Computed values

Calculations on Sr₂Ni₂As₂N (C2/m) (uniaxially strained by -1% along [001]) with DFT-HSE06 yield a density of states within about 0.2 eV of the Fermi level of 0.409 states/eV per atom. With DFT-HSE06, we obtain for GeTeF₆ (R3̄) (at a pressure of 10 GPa) a computed band gap of 3.16 eV. Calculations on Ir₃Se₂Te₄ (C2/m) (uniaxially strained by +0.75% along [100]) with PET-OMat-S (machine-learned potential) yield a volume of 23.1 Å³ per atom. Calculations on SrCaPd₂Sn₄Si₂ (C2) with DFT-PBEsol yield a computed band gap of 0.00 eV. With WC, we obtain for TiIrCu₄ intermetallic (F4̄3m) a density of states within about 0.2 eV of the Fermi level of 0.795 states/eV per atom. Calculations on TaSi₃C₄ (Amm2) (at a pressure of 3 GPa) with GFN1-xTB (tight binding) yield a density of states within about 0.2 eV of the Fermi level of 0.517 states/eV per atom. Calculations on calcite-type InBO3 (R-3c) (-1% uniaxial strain along [1-100]) with DFT (LDA) yield an energy relative to the unstrained cell of 0.744 meV/atom and a uniaxial stress, positive in tension of -2.291 GPa. Calculations on RhSeSO₈ (Cm) (at a pressure of 2 GPa) with r²SCAN+D3(BJ) yield a largest spin moment on one atom of 0.572 μB. With WC, we obtain for rock-salt InP (uniaxially strained by +2.4% along [110]) a density of states within about 0.2 eV of the Fermi level of 0.554 states/eV per atom and a mean Fermi velocity of 7.212 10⁵ m/s. With MACE-MPA-0 (machine-learned potential), we obtain for GaAl₄BP₆ (Cm) a volume of 19.4 Å³ per atom. Experiment gives unstrained InSe (hexagonal layered) a smallest direct gap of 1.4 eV. Calculations on InSe (C2/m) (-2% uniaxial strain along [100]) with HISS (remark: doubtful: the k-points may have missed a band edge, or a crossing of bands) yield a computed smallest direct gap of 2.459 eV. With PBEsol0, we obtain for MgBeGe₂P₄ (I4̄) (constrained to the MgBeSi₂P₄ lattice) a computed smallest direct gap of 2.364 eV. With DFT-HSE06, we obtain for Mg2In3MnS8 (R-3m) (at 0.5 GPa) a computed band gap of 0.00 eV. With DFT-r2SCAN, we obtain for Hf2ZrCrN4 (Pmmm) a bulk modulus of 259 GPa. With MACE-MPA-0 (machine-learned potential), we obtain for Y3Co3Ge (Cmcm) (remark: without LO-TO splitting) a highest zone-center phonon frequency of 212 cm⁻¹. With DFT-r2SCAN, we obtain for barium cadmium fluoride (Ba₂CdF₆) (I4/mmm) a formation energy of -3.56 eV per atom. Calculations on Fe7Ge (Fm-3m) (on the lattice of Ni7Ge) with DFT-HSE06 yield a density of states within about 0.2 eV of the Fermi level of 0.378 states/eV per atom, a spin polarisation near the Fermi level of -48.46 % and a largest spin moment on one atom of 3.027 μB. With DFT-r2SCAN, we obtain for Cs₂Rb₂KCuBi₂ (R3̄m) (remark: doubtful) a hole mass (harmonic mean over directions) of 1.927 m_e. Calculations on Cd₂Al₂Te₄Se (P3̄m1) with r²SCAN+D3(BJ) yield a density of 5.429 g/cm³, a mean distance to the nearest neighbour of 2.684 Å, a lattice constant a of 4.203 Å, a lattice constant c of 17.35 Å and a mean distance from the Te site to its first shell of neighbours of 2.652 Å. With DFT-HSE06, we obtain for barium lead titanium oxide (BaPbTi₂O₆) (Amm2) a computed band gap of 3.49 eV. Calculations on MoCu₃Co₂ intermetallic (P6̄m2) with PBEsol+SOC yield a net magnetic moment of 0.56 μB per atom. With DFT-r2SCAN, we obtain for CaSiSeO₆ (P312) a computed band gap of 3.71 eV. Calculations on ZrIrPb intermetallic (P6̄2m) with MN15-L yield a density of states within about 0.2 eV of the Fermi level of 0.220 states/eV per atom. With HSE03, we obtain for WNb2Pt (Amm2) (on the lattice of WMo2Pt) (remark: doubtful: a control may not isolate what it is meant to, or may not be quite as described) a density of states within about 0.2 eV of the Fermi level of 0.699 states/eV per atom. With DFT-r2SCAN, we obtain for SnSeO (P31) (+0.5% biaxial strain in the (0001) plane) a mean electron effective mass of 0.29 electron masses. Calculations on Ru₂CoPt₄Cu intermetallic (P4/mmm) (under biaxial strain of -1.5% in the (001) plane) with rVV10 yield a density of states within about 0.2 eV of the Fermi level of 1.099 states/eV per atom, a spin polarisation near the Fermi level of -15.27 %, a largest spin moment on one atom of 1.955 μB, a magnetocrystalline anisotropy (positive for an easy axis) of -0.042 meV/atom, a magnetocrystalline anisotropy per volume (positive for an easy axis) of -0.469 MJ/m³ and an orbital moment of the most magnetic element of 0.062 μB. With MS0, we obtain for MoRu2Al6 (Fmmm) a density of states within about 0.2 eV of the Fermi level of 0.659 states/eV per atom. With rev-vdW-DF2, we obtain for Hf₃S₄SeTe (P3m1) a formation energy of -1.50 eV per atom. With DFT-r2SCAN, we obtain for Ca2Zn4AlSn3 (C222) a formation energy of -0.30 eV per atom. Measurements on SrSnO3 (Pnma) at ambient pressure find a volume of 13.13 Å³/atom (diffraction). With HSEsol, we obtain for strontium tin oxide (SrSnO₃) (P6₃mc) (at a pressure of 15 GPa) a volume of 13.0 Å³ per atom. Calculations on In₄SSeTe₄ (Cm) (constrained to the Sb₄SSeTe₄ lattice) with HSE06+D3(BJ) yield a computed smallest direct gap of 0.243 eV. Calculations on NiCN₂ (Cmcm) with DFT (LDA) (remark: doubtful: it includes the strain energy of another functional's geometry) yield a formation energy of 0.08 eV per atom.